platinum nickel germanide PtNi₆Ge in P6̄m2, neutral Ni-site vacancy (site 1 of 2), periodic cell with 24 atoms by HSE06 → DOS within ~0.4 eV of EF 0.312 states/eV per atom, near-EF spin polarization -16.84 %, total spin magnetic moment of the cell 13.68 Bohr magnetons, largest atomic spin magnetic moment 0.899 Bohr magnetons
cesium rubidium mercury telluride CsRbHgTe in F4̄3m, Se incorporated on the Te sublattice, site fraction 1/8 by LDA (remark: doubtful: it includes the strain energy of another functional's geometry) → substitutional energy -0.03 eV
Y₃Fe₂B₂N₃ in I4/mmm by LDA → net magnetic moment μ 0.23 μ_B/atom
B₅N₄As in Imm2 by HSE12s → DOS within ~0.4 eV of EF 0.007 states/eV per atom
CsZn₂BO₃Cl₂ in R32, F incorporated on the O sublattice, site fraction 1/12 by SevenNet-l3i5+D3(BJ) (machine-learned potential) → substitutional energy 0.31 eV
Hf₂TiRh₂NiAl₃ in Amm2, Pb incorporated on the Al sublattice (10-fold site), site fraction 1/9 by vdW-DF → DOS within ~0.4 eV of EF 0.488 states/eV per atom
HgZn7S4Te4 in P3m1, neutral Zn vacancy (site 4 of 7), 48-atom cell by GGA-PBEsol (remark: doubtful) → total spin magnetic moment of the cell 0.214 Bohr magnetons, largest atomic spin magnetic moment 0.020 Bohr magnetons
intermetallic Ti₄Ru(101̄0) surface in R3̄m, 7.7-Å-thick slab by HSE03 → DOS within ~0.2 eV of EF 0.692 states/eV per atom
intermetallic NiAgAl₂(1 1 0) surface in P4/mmm, 6.1-Å-thick slab by LDA (remark: doubtful) → DOS within ~0.2 eV of EF 0.254 states/eV per atom
K2MnCl6 in Fm-3m, Se substituting for Cl, 1 in 24 by PBEsol+DMFT → largest paramagnetic-state d-shell local moment at long times 3.249 Bohr magnetons, largest equal-time local magnetic moment of any d shell 3.461 Bohr magnetons
intermetallic Ti₂Ag in I4/mmm, Pb incorporated on the Ag sublattice, site fraction 1/9 by GGA-PBEsol → substitutional energy 0.19 eV
RhPd8 in I4/mmm, neutral Rh-on-Pd antisite (next to 10 Pd and 2 Rh), 27-atom cell by GGA-PBEsol → DOS within ~0.4 eV of EF 1.750 states/eV per atom
potassium nickel trichloride in C2/m by r²SCAN (remark: doubtful: the gap is so narrow that the bands may be inverted) → electron effective mass 2.50 m_e
CdHgMg₂SSe₃ in Cm by rSCAN (remark: doubtful: it includes the strain energy of another functional's geometry) → ΔE_mix vs. P3m1 Cd₂Mg₂SSe₃ and P3m1 Hg₂Mg₂SSe₃ 1.232 meV/atom
Ca₄PBr₅ in C2/m by LDA (remark: doubtful: it includes the strain energy of another functional's geometry) → enthalpy of formation -2.12 eV atom⁻¹
α-cristobalite beryllium fluoride, O incorporated on the F sublattice, site fraction 1/16 by HISS → calculated E_LUMO − E_HOMO 5.635 eV, total spin magnetic moment of the cell 1 Bohr magnetons, largest atomic spin magnetic moment 0.742 Bohr magnetons
intermetallic Mg₄RhAu₂Ag(112̄0) surface in R3̄m, 4.5-Å-thick slab by HSE06 (remark: doubtful: it includes the strain energy of another functional's geometry) → surface formation energy 0.96 J/m²
intermetallic Sc₂PtNiZn₄ in Amm2 by GGA-PBEsol → enthalpy of formation -0.52 eV atom⁻¹
uranium nitride chloride(1 0 0) surface in P4/nmm, 3.8-Å-thick slab by MS1 → net magnetic moment μ 0.67 μ_B/atom
In2BiTe in Cmcm by HSEsol+SOC → calculated electronic band gap 0.00 eV
molybdenum tungsten aluminum oxide MoW₂Al₃O₁₂ in C2/m by r²SCAN → enthalpy of formation -2.69 eV atom⁻¹
intermetallic TiAuZnGa in P1̄ by LDA → volume 14.9 Å^3/atom
scandium tin antimonide Sc₁₀Sn₃Sb₃ in P6̄2m, neutral Sb-site vacancy, 32-atom host supercell, chemical potentials taken from the elemental phases by PET-OMat-S (machine-learned potential) → defect formation energy 3.67 eV
silver gallium germanide Ag₁₄GaGe in Amm2, neutral Ga self-interstitial, 32-atom host supercell, chemical potentials taken from the elemental phases by HSE06 (remark: doubtful: it includes the strain energy of another functional's geometry) → defect formation energy 1.82 eV
KNaCdSnS₄ in C2 by HSE06 → strong-absorption onset (α = 10 μm⁻¹) 3.913 eV, spectral reflectance at 589 nm 14.07 %, n at 589 nm 2.200, 589 nm extinction coefficient 0.000, n at 193 nm 2.502, 193 nm extinction coefficient 1.552
Ba₃SiCl₂ in Immm, neutral Cl-site vacancy, 30-atom host supercell, chemical potentials taken from the elemental phases by HSE06 (remark: doubtful: it includes the strain energy of another functional's geometry) → defect formation energy 4.43 eV
intermetallic W₃Ru₃Pt₂ in Pmmm, neutral Ru-on-W antisite (next to 4 Pt, 4 Ru and 4 W), 32-atom host supercell, chemical potentials taken from the elemental phases by r2SCAN+SOC (remark: doubtful: it includes the strain energy of another functional's geometry) → defect formation energy -0.09 eV
titanium diselenide(0 0 1) surface in Fd3̄m, 10.0-Å-thick slab by HISS → calculated minimum direct band gap 0.888 eV; vs observed: TiSe2 (P-3c1): band gap 0.15 eV (film, 1 layer, 10 K, ARPES)
Fe4Zn3 in I4/mmm, (001) surface, 10.0 Å film by WC (remark: doubtful: it includes the strain energy of another functional's geometry) → surface formation energy 1.65 J/m²
lithium oxide(1 0 1) surface in P4₂/mnm, 10.0-Å-thick slab by r²SCAN → conduction band minimum below the vacuum level 0.82 eV
cadmium mercury telluride CdHg₄Te₅ in Imm2, (0 1 0)-oriented surface, 11.5-Å-thick slab by HSE06 → calculated minimum direct band gap 1.312 eV; vs observed: bulk Hg0.8Cd0.2Te (alloy, F-43m): band gap 0.16 eV (298 K, optical absorption)
dibarium silicide(0 0 1) surface in Pnma, 14.9-Å-thick slab by HSE06 → calculated electronic band gap 0.33 eV